DFT results

[HSE12s] barium palladium germanide BaPdGe3 in I4mm, (100) surface, t_film = 4.5 Å: calculated band-gap energy = 0.00 eV
[r2SCAN+rVV10] K2PbMoWO8 in R3m (remark: doubtful: it includes the strain energy of another functional's geometry): formation enthalpy = -2.21 eV per atom
[WC] barium lanthanum palladium antimonide BaLaPd2Sb2 in P-3m1, (11-20) surface, t_film = 9.1 Å (remark: doubtful): density of electronic states g(E) within roughly 0.2 eV on either side of the Fermi level = 0.610 states/eV per atom
[LDA] RuAsTe in P21/c, (001) surface, t_film = 5.9 Å: WF = 5.02 eV
[r²SCAN] ordered In0.5Ga0.5As0.375Sb0.625 in P1, P_As defect (site 2 of 2), 1/6 substitution: ΔE_sub = 0.07 eV
[r²SCAN] Ag-Cu-Al compound Ag6Cu5Al in Amm2, neutral V_Cu defect (next to 4 Ag, 2 Al and 6 Cu), 36-atom supercell: density of electronic states g(E) within roughly 0.4 eV on either side of the Fermi level = 0.302 states/eV per atom
[r2SCAN+D3(BJ)] HfZrSSe3 in P3m1: length of lattice vector a = 3.739 Å, unit-cell parameter c = 24.43 Å
[PBEsol] cesium sodium mercury telluride CsNaHgTe2 in I-4m2: lowest zone-center optical phonon frequency (negative if imaginary) = 43.89 cm-1
[PBEsol] barium strontium chromium fluoride BaSr2CrF8 in P-1: bulk modulus B = 46 GPa
[r2SCAN+SOC] ordered Ba0.5Sr0.5PdP in P-3m1: density of electronic states g(E) within roughly 0.2 eV on either side of the Fermi level = 0.598 states/eV per atom
[PBEsol] palladium gold telluride Pd3AuTe8 in C2/m, neutral V_Te defect (site 3 of 3), 36-atom supercell: density of electronic states g(E) within roughly 0.4 eV on either side of the Fermi level = 0.508 states/eV per atom
[rVV10] ordered PtS0.75Se1.25 in Pm, 2D slab, 1 ML: energy of cleavage = 0.50 J m-2
[r²SCAN] Sc-Ti-Zn compound Sc2TiZn6 in P6/mmm, (10-10) surface, t_film = 6.4 Å: mean nearest-neighbour distance = 2.609 Å, separation of the film's two opposite outermost atomic planes = 4.286 Å, separation of the closest pair of atoms = 2.469 Å
[HSE06] Y-Ni-In compound YNiIn2 in Cmcm: Debye temperature (elastic) = 293.2 K
[r²SCAN] Pd-Au-Sn-Bi compound PdAuSnBi in P3m1: density of electronic states g(E) within roughly 0.4 eV on either side of the Fermi level = 0.432 states/eV per atom
[r²SCAN] chalcopyrite AgAlS2, Ge_S defect, 1/16 substitution: unit-cell parameter c = 10.43 Å, ⟨d⟩ from the doped site to its 4 NNs = 2.466 Å, atomic volume change ΔΩ/Ω0 = 0.679 %
[rVV10] Mg2Ga2S2Se3 in P-3m1, 2D slab, 1 ML: calculated lowest direct bandgap = 0.587 eV
[r2SCAN+D3(BJ)] SrY2O4 in Cmcm, Na substituting for Sr, 10% Na: calculated width of the largest electronic gap close to EF = 3.675 eV, calculated HOMO-LUMO gap = 0.000 eV; vs measured: undoped SrY2O4 (Pnma): band gap 6.1 eV (vacuum-ultraviolet reflectance)
[r²SCAN] MgTl2SiTeSe3 in Cm: hole effective mass (harmonic mean over directions) = 0.593 m_0, Hill shear modulus = 10.61 GPa, E_Hill = 27.55 GPa, mixing enthalpy with respect to I-42m MgTl2SiTe4 and I-42m MgTl2SiSe4 = 5.827 meV per atom, Poisson's ratio (Voigt–Reuss–Hill average) = 0.299, isotropic aggregate VP = 2.489 km s⁻¹
[HSE06+D3(BJ)] Mo2VSe5Te in Cm, sheet, 1 layer (remark: doubtful: it includes the strain energy of another functional's geometry): formation enthalpy = -0.51 eV per atom
[HSE06] La4Au6CuAgAl8 in I-42m: density of electronic states g(E) within roughly 0.4 eV on either side of the Fermi level = 0.416 states/eV per atom, mixing enthalpy with respect to P-4m2 La2Au3AgAl4 and P-4m2 La2Au3CuAl4 = -2.737 meV per atom
[HSE06] lithium bromide LiBr, (11-20)-oriented slab, ca. 8 Å thick, outermost bromine exchanged for chlorine: conduction band minimum below the vacuum level = 1.60 eV
[HSE06] 3R-CuInO2, Sb_In defect, 1/7 substitution: calculated width of the largest electronic gap close to EF = 2.174 eV, calculated HOMO-LUMO gap = 2.174 eV
[r²SCAN] Zr-Au-Ga compound Zr6AuGa in Pm-3, Al_Ga defect, 1/4 substitution: density of electronic states g(E) within roughly 0.4 eV on either side of the Fermi level = 0.872 states/eV per atom